Crystal  Space group  Theory  Theoretical electronic band gap [eV]  measured
ScHfZr4Ge4  P4/m  DFT (r2SCAN)  0.00  -
Ba2AgAlS4  P2_1/c  hybrid DFT (HSE06)  3.02  -
C16H12N2O6Zn  P-1  hybrid DFT (HSE06)  3.77  -
Ba2YNbO6  C2/m  hybrid DFT (HSE06)  4.60  Ba2YNbO6 (Fm-3m): band gap 3.8 eV (powder, diffuse reflectance)
Pd6AuIn  P-6m2  hybrid DFT (HSE06)  0.00  -
Ca3AuIn3Sn2  P-62m  DFT (r2SCAN)  0.00  -
Y3PN5  I4/mcm  hybrid DFT (HSE06)  0.00  -
Ba3Mn2PtO9  R-3m  hybrid DFT (HSE06)  3.13  -
Sr6BiSb2As  P2_1/c  hybrid DFT (HSE06)  1.17  -
Rb3NaTh3S8  R-3m  hybrid DFT (HSE06)  3.10  -
Fr3Mn2Cl8  C2/m  hybrid DFT (HSE06)  0.00  -
EuLuCuS3  Cmcm  hybrid DFT (HSE06)  1.53  -
KGe3As3  Pnma  hybrid DFT (HSE06)  1.16  -
Ba2HfZrSe6  Fm-3m  hybrid DFT (HSE06)  0.78  -
ordered Zr0.5Ti0.5  Pmc2_1  DFT (r2SCAN)  0.00  -
Ca5Ta4O15  P-3c1  hybrid DFT (HSE06)  5.26  -